Computed values

TiSi3C4 (R3m) by optB88-vdW (remark: doubtful: it includes the strain energy of another functional's geometry) → enthalpy of formation -0.25 eV atom⁻¹
trigonal rubidium silicide (RbSi) (P3m1, no. 156) by r²SCAN+D4 → cell volume per atom 36.7 Å3/atom; vs observed: RbSi (P-43n): volume 34.66 Å³/atom (293 K, diffraction)
cubic barium silver antimonide (Ba₂AgSb) (Fm3̄m, no. 225) by HSEsol → computed direct gap Eg,dir 0.901 eV
rhombohedral B₅P₃AsSb (R3m, no. 160), sheared by +3.6% between the [11̄00] and [0001] axes by GFN1-xTB (tight binding) → computed direct gap Eg,dir 1.861 eV